compound & symmetry & method & remark & result & lab value \\
\hline
B4Fe3GdO12 & R32, rhombohedral & HSE06 & - & computed minimum direct band gap 3.76 eV & - \\
DyF6NaRb2 & Fm-3m, cubic & HSE06 & 4f levels left out & computed minimum direct band gap 8.81 eV & - \\
FO6P2Sb & C2/c, monoclinic & HSE06 & - & computed minimum direct band gap 5.34 eV; computed band gap including spin-orbit coupling 5.26 eV; computed smallest same-k valence-to-conduction gap with SOC 5.26 eV & - \\
RbAgNdCl5 & C2/c & HSE06 & 4f levels left out & computed minimum direct band gap 4.78 eV & - \\
Tl6TeS2 & P31m & r²SCAN+rVV10 & - & computed minimum direct band gap 1.27 eV; computed band gap including spin-orbit coupling 0.88 eV & - \\
Cl10H30N10ReRu2 & C2/m, monoclinic & HSE06 & - & computed minimum direct band gap 2.40 eV & - \\
Fr2LiCrF6 & P-3m1 & HSE06 & - & computed minimum direct band gap 6.03 eV; computed band gap including spin-orbit coupling 5.98 eV & - \\
Ac2O6S & C2/c, monoclinic & HSE06 & - & computed minimum direct band gap 6.54 eV; computed band gap including spin-orbit coupling 6.23 eV; computed smallest same-k valence-to-conduction gap with SOC 6.43 eV & - \\
Br6Cu2PdRb2 & C2/m, monoclinic & HSE06 & - & computed minimum direct band gap 1.81 eV; computed band gap including spin-orbit coupling 1.66 eV & - \\
CsSrAsSe4 & P21/m & HSE06 & - & computed minimum direct band gap 2.06 eV; computed band gap including spin-orbit coupling 2.06 eV & - \\
LaMn5O13Sr4 & Pm, monoclinic & r²SCAN+U & - & computed minimum direct band gap 1.37 eV & - \\
TlTaS3 & Pnma & HSE06 & - & computed minimum direct band gap 1.12 eV; computed band gap including spin-orbit coupling 1.10 eV; computed smallest same-k valence-to-conduction gap with SOC 1.12 eV & band gap 0.78 eV (chain structure of edge-sharing double octahedra, powder, optical measurement), optical gap 0.78 eV (at an unstated temperature) \\
CaGa2GeO6 & C2/c, monoclinic & HSE06 & - & computed minimum direct band gap 4.61 eV; computed band gap including spin-orbit coupling 4.56 eV & - \\
Cl6Li3Mn & P2_1/c, monoclinic & HSE06 & - & computed minimum direct band gap 2.20 eV & - \\
LiO5PTi & Pnma, orthorhombic & HSE06 & - & computed minimum direct band gap 5.12 eV; computed band gap including spin-orbit coupling 5.08 eV & - \\
GaLi3N2 & Ia-3, cubic & HSE06 & - & computed minimum direct band gap 3.76 eV; computed band gap including spin-orbit coupling 3.76 eV & optical gap 4.15 eV (Li3AlN2 type, 298 K, optical absorbance and photoacoustic), optical gap 4.15 eV (optical absorbance) \\
NaAuUS3 & Cmcm & HSE06 & - & computed minimum direct band gap 2.46 eV & - \\
K4P2S8Zn & P-1, triclinic & HSE06 & - & computed minimum direct band gap 3.66 eV; computed band gap including spin-orbit coupling 3.52 eV & - \\
Na2Pu2S6U & C2/m, monoclinic & HSE06 & - & computed minimum direct band gap 2.35 eV & - \\
BeFe2PaO6 & P1 & HSE06 & - & computed minimum direct band gap 1.91 eV; computed band gap including spin-orbit coupling 1.84 eV & - \\
Na3Tb2YTe6 & C2/m & HSE06 & 4f levels left out & computed minimum direct band gap 2.43 eV; computed band gap including spin-orbit coupling 1.48 eV; computed smallest same-k valence-to-conduction gap with SOC 2.30 eV & - \\
Am3NbO6 & P2_1/c, monoclinic & HSE06 & - & computed minimum direct band gap 1.06 eV & - \\
BiCdCl6Tl & P-31c, trigonal & HSE06 & - & computed minimum direct band gap 4.32 eV; computed band gap including spin-orbit coupling 3.20 eV; computed smallest same-k valence-to-conduction gap with SOC 3.20 eV & - \\
P2Pd & C2/c, monoclinic & HSE06 & - & computed minimum direct band gap 1.39 eV; computed band gap including spin-orbit coupling 0.99 eV & band gap 0.65 eV \\
BiAlBr6 & P-1 & HSE06 & - & computed minimum direct band gap 3.64 eV; computed band gap including spin-orbit coupling 2.85 eV; computed smallest same-k valence-to-conduction gap with SOC 2.85 eV & - \\
B-type Sc2O3 & C2/m & GW (G0W0@r²SCAN) & - & computed minimum direct band gap 6.20 eV; Z(VBM) 0.77; quasiparticle residue at the bottom of the conduction band 0.80 & Sc2O3 (cubic, Ia-3): band gap 6.0 eV \\
ClF4Na5 & C2/m, monoclinic & HSE06 & - & computed minimum direct band gap 6.07 eV; computed band gap including spin-orbit coupling 6.07 eV & - \\
K2Mo2O7 & P-1 & HSE06 & - & computed minimum direct band gap 4.87 eV; computed band gap including spin-orbit coupling 4.86 eV & - \\
AmO9Sb3 & Cmcm, orthorhombic & HSE06 & - & computed minimum direct band gap 3.00 eV & - \\
F19Li3Zr4 & P-1, triclinic & HSE06 & - & computed minimum direct band gap 8.10 eV; computed band gap including spin-orbit coupling 8.10 eV & - \\
CoAl3O6 & R3 & HSE06 & - & computed minimum direct band gap 4.81 eV; computed band gap including spin-orbit coupling 4.76 eV & - \\
wadeite-type K2O9Si3Ti & - & HSE06 & - & computed minimum direct band gap 5.18 eV; computed band gap including spin-orbit coupling 5.18 eV & - \\